DFT results

Compound	Space group	Case	Theory	Remark	Result	measured
trigonal Hg₃SeTe₂(112̄0)	P3m1, no. 156	t_film = 4.5 Å	PET-OMAD-S (machine-learned potential)	-	surface energy γ 0.13 J m-2	-
MoReS2Se2	Cm	-	PET-OMat-S (machine-learned potential)	doubtful: it includes the strain energy of another functional's geometry	E_f -0.49 eV atom⁻¹	-
monoclinic InAlPSb	Pm, no. 6	-	PET-OMat-S (machine-learned potential)	-	G_VRH 28.17 GPa; Hill Young's modulus EH 71.70 GPa	-
Pt3SSe5	Cm	-	DFT-LDA	-	electronic DOS in a window of about ±0.4 eV centered on the Fermi energy 0.229 states/eV per atom	-
WTe₂	-	Br_Te (site 1 of 2) in a sheet, dopant: Br, 12.5%	GGA-PBEsol	-	thickness t measured between outermost atomic centres 4.224 Å; mean distance between the dopant and its 3 nearest neighbours 2.731 Å; per-atom area change ΔA/A0 -0.662 %	-
rhombohedral BiSbSe₂Te	R3̄m, no. 166	-	TPSS	doubtful: it includes the strain energy of another functional's geometry	E_f -0.26 eV atom⁻¹	-
FeCoNi2B2	Fmm2	(110) surface, 3.6 Å film	GGA-PBEsol	-	total magnetic moment per atom 0.67 μB per atom	-
1T-HfS₂	-	sheet, N = 2 layers	optB88-vdW	-	electron affinity 5.39 eV	-
orthorhombic Cd₃SSeTe	Imm2, no. 44	V_Cd⁰ (next to 2 S and 2 Se), 30-site supercell, all Δμ = 0 relative to the elemental phases	DFT-LDA	doubtful: it includes the strain energy of another functional's geometry	E_f 3.53 eV	-
hexagonal TiNbMn₄	P6₃mc, no. 186	-	DFT-LDA	-	V/N 12.1 Å^3/atom	-
monoclinic CrF₂(010)	P2₁/c, no. 14	t_film = 9.3 Å	PBEsol+U	-	maximum atom-resolved spin moment 3.753 μ_B	-
rhombohedral Bi₄Te₂Se(112̄0)	R3̄m, no. 166	t_film = 11.0 Å	HSE	-	work function 4.22 eV	-
orthorhombic HfPtSi	Pnma, no. 62	V_Hf⁰, 24-site supercell, all Δμ = 0 relative to the elemental phases	GGA-PBEsol	-	E_f 3.73 eV	-
orthorhombic TiCu₆Ni	Pmm2, no. 25	-	GGA-PBEsol	-	V/N 11.8 Å^3/atom	-
cubic Na₂TaNbO₆	Fm3̄m, no. 225	-	GGA-PBE	-	V/N 12.6 Å^3/atom	-
orthorhombic HfZrN₂	Pmma, no. 51	C_N (next to 4 Hf and 2 Zr), 1/16 substitution	r²SCAN	-	electronic DOS in a window of about ±0.4 eV centered on the Fermi energy 0.234 states/eV per atom	-
hexagonal Sr₃CrN₃	P6₃/m, no. 176	Ni_Cr, 1/4 substitution	PW91	-	electronic DOS in a window of about ±0.4 eV centered on the Fermi energy 0.298 states/eV per atom; spin polarization near EF -18.75 %; net spin magnetization integrated over the cell 1.702 μ_B; maximum atom-resolved spin moment 0.730 μ_B	-
monoclinic ZrO₂	-	V_O⁰ (3-fold site), supercell of 24 atoms	HSE06@PBE	-	calculated maximum bandgap in the neighbourhood of the Fermi energy 3.820 eV; calculated energy of the lowest unoccupied state relative to the highest occupied state 1.500 eV	undoped ZrO2 (P21/c): band gap = 5.5 eV
ZnBr2	-	sheet	MS2	-	ionisation energy 7.27 eV	-
trigonal TaWS₂Se₂	P3m1, no. 156	Cl_S (next to 3 Ta), 1/8 substitution	PBE+D3(BJ)	-	electronic DOS in a window of about ±0.4 eV centered on the Fermi energy 0.259 states/eV per atom	-
monoclinic Sn₂Ge₂SeTe₃	Pm, no. 6	sheet, layer number N = 1	HSE06@PBE	doubtful: the step to a band edge, which was taken from another method's bands, may not hold here	calculated band-gap energy 0.61 eV	-
triclinic PdBiSb(110)	P1̄, no. 2	t_film = 9.4 Å	AM05	-	electronic DOS in a window of about ±0.2 eV centered on the Fermi energy 0.513 states/eV per atom	-
rhombohedral ZnSiN₂(112̄0)	R3m, no. 160	t_film = 6.2 Å	GGA-PBE	-	surface energy γ 1.01 J m-2	-
orthorhombic SnGe₂SiO₈	Cmm2, no. 35	Bi_Ge (site 1 of 2), 1/4 substitution	HSE06+D3(BJ)	doubtful	net spin magnetization integrated over the cell 0.000 μ_B; maximum atom-resolved spin moment 0.000 μ_B	-
tetragonal YScInN₃	I4mm, no. 107	Si_N (next to 4 In, 1 Sc and 1 Y), 1/15 substitution	r²SCAN	-	lattice parameter a 3.339 Å; cell parameter along the c axis 14.88 Å; mean distance between the dopant and its 6 nearest neighbours 2.607 Å; per-atom volume change ΔV/V0 6.537 %	-
β-NbNO(001)	-	t_film = 10.2 Å	PBE0@PBE	-	electron affinity 4.30 eV	-
WMoSe₄	-	sheet	GGA-PBE	-	ionisation energy 5.21 eV	-
In2Al3As5	C2	neutral In-on-As antisite (site 3 of 3), 40-atom cell	GGA-PBE	doubtful	net spin magnetization integrated over the cell 0.366 μ_B; maximum atom-resolved spin moment 0.028 μ_B	-
hexagonal Ta₂WMoN₄	P6̄m2, no. 187	Hf_W, 1/4 substitution	r²SCAN	-	electronic DOS in a window of about ±0.4 eV centered on the Fermi energy 0.305 states/eV per atom	-
tetragonal YLuV₂O₈(100)	I4̄m2, no. 119	t_film = 7.1 Å	GGA-PBE	-	electron affinity 4.37 eV	-
BiCuSeO	P4/nmm	(100) surface, 3.9 Å film	PBE+D4	doubtful: it includes the strain energy of another functional's geometry	surface energy γ 0.74 J m-2	-
cubic CoTi(110)	Pm3̄m, no. 221	t_film = 8.3 Å	GGA-PBEsol	doubtful	average distance from each atom to its closest neighbor 2.446 Å; film thickness measured between the outermost atomic centers 6.350 Å; minimum interatomic distance 2.345 Å	-